Computed values

evGW0@r²SCAN gives ZnIn₃AsTe₄ [P1, #1] (P1 ordering, 39% unlike pairs) a calculated band gap of 1.41 eV.
r²SCANh gives SrGeH₆ [R-3m, #166] a calculated band gap of 1.60 eV.
SCAN gives LiSnAs [R-3m, #166] a calculated band gap of 0.00 eV.
Experiment gives unstrained ZnSnO3 (R-3) a band gap of 3.7 eV (powder, optical absorption). r2SCAN gives ilmenite-type zinc metastannate [R-3, #148] (ε_[0001] = -2%, uniaxial) a calculated band gap of 2.15 eV.
r2SCAN gives La₄Pd₃Rh [P-1, #2] (biaxially strained by -1% in the (001) plane) a calculated band gap of 0.00 eV.
WC gives RbCaVI2Cl4 [C2] (no spin) a calculated band gap of 0.00 eV.
HSE06 gives TaFe₂Al [P4/mmm, #123] (in the VFe₂Al lattice) a calculated band gap of 0.00 eV.
mBEEF gives TiSnPtTe₆ [Cm, #8] (remark: doubtful: the gap is so narrow that the bands may be crossed or inverted) a calculated band gap of 0.12 eV.
SOGGA predicts that Ta₂Pd [I4/mcm, #140] (in the Ta₂Ni lattice) has a calculated band gap of 0.00 eV.
GW (G0W0@PBE) predicts that CaZn₂O₃ [P3m1, #156] has a calculated band gap of 2.39 eV.
HSE06 predicts that Nb₂MoS₈ [C2/m, #12] has a calculated band gap of 0.00 eV.
rev-vdW-DF2 predicts that AsNS₂Cl₆ [Immm, #71] has a calculated band gap of 0.40 eV.
SCAN0 predicts that ordered In₀.₇₅Ga₀.₂₅N [R-3m, #166] (at 5 GPa) has a calculated band gap of 2.58 eV.
optPBE-vdW predicts that Pd3Co2AgIn2 [R3m] has a calculated band gap of 0.00 eV.
As measured, unstrained NiTi (phase not stated) has a band gap of 0 eV (metallic, no gap). HSE06 gives NiTi [P-3] (-1% uniaxial strain along [0001]) a calculated band gap of 0.00 eV.
HSE06 predicts that MgY₂Ni₉ [R3m, #160] (biaxially strained by +0.75% in the (10-10) plane) has a calculated band gap of 0.00 eV.
r2SCAN predicts that CdSn5Te6 [C2/m] (+3% biaxial strain in the (001) plane, other dimensions held) has a calculated band gap of 0.00 eV.
r2SCAN gives Sc2Te3 [Fddd] (at 1.5 GPa) a calculated band gap of 0.20 eV.
LDA predicts that CsLiHgF6 [P-31c] has a calculated band gap of 0.00 eV.
mTASK gives Sb2Se2Te [R-3m] a calculated band gap of 0.96 eV.
HSE06 gives Mn₄P₃ [C2/m, #12] (at 12 GPa) a calculated band gap of 0.00 eV.
SOGGA11-X predicts that GaCuSO [R3m, #160] has a calculated band gap of 3.14 eV.
PBEsol0 predicts that CsRbLi₄As₂ [Pmm2, #25] has a calculated band gap of 1.89 eV.
PBEsol+D3(BJ) gives C6H2B2Cl2Se4 [P-1] (at 2 GPa) a calculated band gap of 2.86 eV.
rSCAN predicts that LaN₂ [Fm-3m, #225] has a calculated band gap of 0.00 eV.
WC gives Cs₂TlCl₅ [I4mm, #107] (ε_[110] = -0.75%, uniaxial) a calculated band gap of 2.44 eV.
r²SCAN0 gives Li2NbVS4 [P-6m2] a calculated band gap of 1.32 eV.
PBEsol predicts that CuSn₂As₃ [Cc, #9] (applied [100]–[010] shear of +1.5%) has a calculated band gap of 0.00 eV.
HSE06 gives ordered Cs₀.₅Na₀.₅Br [P4/nmm, #129] a calculated band gap of 5.06 eV.
WC gives Mg₂Cd₂ZnS₅ [Imm2, #44] a calculated band gap of 2.01 eV.
AM05 predicts that Mg5Se4Te [R3m] has a calculated band gap of 1.66 eV.
As measured, unstrained ScAgO2 (R-3m) has an optical gap of 3.8 eV (powder, diffuse reflectance). Hartree-Fock predicts that ScAgO2 [P63/mmc] (on the lattice of LuAgO2) has a calculated band gap of 11.12 eV.